Simulation summary

Within WC, Au in Fm-3m (ε_[110] = +2%, uniaxial) is found to have an average volume per atom of 17 A^3/atom. As measured, unstrained Au (Fm-3m) has a volume of 16.96 Å³/atom (diffraction).
Within HSE06, Mg2Sc2Cu in I4/mmm (ε_[100] = -1.5%, uniaxial) is found to have an average volume per atom of 21 A^3/atom.
Rb4I3BrF4 in Amm2 was studied in WC, where its average volume per atom equals 28 A^3/atom.
Within TM, AlCu in P6/mmm (+2.4% uniaxial strain along [1-100]) is found to have an average volume per atom of 15 A^3/atom. As measured, unstrained AlCu (C2/m) has a volume of 14.03 Å³/atom (diffraction).